At the LDA level, a neutral Sc monovacancy (V_Sc) in ScAlN₂ (space group P3m1, #156) (36-atom cell) shows an avg. 1NN radial relaxation around the defect (+ outward, − inward) of -0.002 Å and a maximum host-atom displacement of 0.163 Å.
According to SevenNet-0 (machine-learned potential), MgCdZn₃O₅ (space group R3m, #160) has a second-order elastic constant C44 of 25.53 GPa.
At the HSE06@PBE level, rhombohedral In₂O₃ shows a computed band gap E_g of 2.70 eV. In experiments on In2O3 (R-3c), the optical gap is 3.08 eV (rhombohedral (corundum-type), from the matched diffraction card and hexagonal indexing, powder, UV-visible absorption).
At the AM05 level, TiNiSi₄ (space group R3̄m, #166) shows a density of states N(E) averaged over approximately E_F ± 0.4 eV of 0.342 states/eV per atom.